Calculated properties

crystal & space group & system & functional & result & observed \\
\hline
CaSnF6 & Fm-3m & - & r2SCAN+rVV10 & density ρ 3.06 g cm⁻³; energy relative to the most stable decomposition products 6 meV per atom; cohesive energy per atom 4.71 eV per atom & - \\
LaIrSi$_{2}$ & Cmcm & - & r²SCAN & formation energy per atom -1.01 eV per atom & - \\
InTeCl & P2$_{1}$3 & - & r2SCAN+rVV10 & orientation-averaged dn/dp 22.20 10⁻³ per GPa; maximum acousto-optical figure of merit n⁶p²/(ρv³) for longitudinal sound waves 83.74 10⁻¹⁵ s³/kg; highest value of the Brillouin figure n⁷p²/(ρv) 1453.9 10⁻⁹ m² s/kg & - \\
BaMgSb$_{2}$ & I4/mmm & - & r2SCAN+rVV10 & formation energy per atom -0.93 eV per atom & - \\
YZn2 & Fd-3m & - & GGA-PBEsol & formation energy per atom -0.36 eV per atom & YZn2 (Imma): formation enthalpy -143.8 kJ/mol (powder, 298 K, zinc vapour pressure by dew point) \\
CsY(TeO3)2 & P-3 & - & HSE & calculated band gap 4.70 eV & - \\
BaCu2S2 & P-3m1 & - & r2SCAN, Reuss's bound at 300 K & r2SCAN Reuss-averaged bulk modulus at room temperature 62 GPa & - \\
ZrCu$_{2}$P$_{2}$ & P$\bar{3}$m1 & - & r²SCAN & ρ$_{ph}$(300 K) along the best-conducting direction (r2SCAN) 16.66 micro-ohm cm; ratio of the largest to the smallest principal resistivity calculated with r2SCAN 1.68; Ziman resistivity ρ$_{e}$-ph at T = 77 K (r²SCAN) 2.83 micro-ohm cm; phonon-limited (1/ρ)(dρ/dT) at room temperature 0.386 % per K; Drude relaxation time at room temperature (r2SCAN) 29.0 fs; r2SCAN plasma frequency 2.72 eV & - \\
CsNH$_{2}$ & P2$_{1}$/m & - & HSE & calculated band gap 3.43 eV & - \\
BiCd$_{2}$VO$_{6}$ & Cmc2$_{1}$ & temperature: 300 & Boltzmann equation in r2SCAN & isotropic average of the lattice thermal conductivity at room temperature at the r2SCAN level 2.05 W/(m K); lattice contribution to the thermal conductivity along the least conducting axis at room temperature, calculated by solving the BTE with the r²SCAN functional 1.46 W/(m K); anisotropy factor κ$_{lat}$(max)/κ$_{lat}$(min) at room temperature from the BTE with the r2SCAN meta-GGA 1.91; average phonon linewidth-to-frequency ratio at room temperature from the Boltzmann transport equation with r2SCAN 4.4 %; ratio of coherence conductivity κ$_{c}$ to total lattice thermal conductivity κ$_{L}$ at room temperature (BTE with the r2SCAN functional) 20 % & - \\
Na$_{5}$Bi$_{2}$H & C2/m & - & r²SCAN & calculated band gap 0.00 eV & - \\
YBC & C2/m & - & r2SCAN+rVV10 & density ρ 4.46 g cm⁻³; cohesive energy per atom 6.71 eV per atom; N(E$_{F}$) 0.205 per eV per atom & - \\
HfAl$_{4}$ & I4/m & - & r²SCAN & net magnetization 0.00 μB/atom & - \\
Bi$_{2}$OS$_{2}$ & P4/nmm & - & evGW0 from PBE & evGW0 direct band gap 1.27 eV & optical gap 0.99 eV (from a Tauc plot that assumes a direct transition, at an unstated temperature, by diffuse reflectance, on a powder) \\
La2ThBe3Si3 & P63/mcm & - & r2SCAN+rVV10 & calculated band gap 0.00 eV & - \\
ZnTe & P6$_{4}$22 & - & r2SCAN+rVV10 & calculated Kane energy E$_{P}$ of the lowest direct interband transition 4.51 eV; calculated offset of the absorption edge above E$_{g}$ 0.41 eV & - \\
ZrCu$_{4}$Ag & F$\bar{4}$3m & - & anisotropic Eliashberg theory in PBEsol & T$_{c}$ obtained by solving the anisotropic Eliashberg equations 1.1 K & - \\
BaSrPb & Pmc21 & - & r2SCAN+rVV10 & net magnetization 0.00 μB/atom & - \\
Rb2Br3ClF2 & I4mm & gap: HSE06, wavelength: 589, thickness: 500 & r2SCAN with independent particles and HSE06's gap & IPA optical dielectric constant 3.11 & - \\
RhIr & C2/m & - & r²SCAN & formation energy per atom -0.03 eV per atom & - \\
rhombohedral YOF & - & - & HSE & net magnetization 0.00 μB/atom & - \\
Hf$_{2}$TaRe & Fm$\bar{3}$m & - & r2SCAN+rVV10 & density ρ 16.32 g cm⁻³; energy relative to the most stable decomposition products 274 meV per atom; cohesive energy per atom 7.44 eV per atom; N(E$_{F}$) 0.95 per eV per atom & - \\
Y$_{2}$ScTc & Pnma & - & r²SCAN & calculated band gap 0.00 eV & - \\
Sn$_{3}$(PO$_{4}$)F$_{3}$ & R3 & - & r²SCAN & hydrostatic piezoelectric charge coefficient 22.0 pC/N; maximum shear piezoelectric coefficient 79.9 pC/N; k²_max (thickness-shear mode) 27.2 % & - \\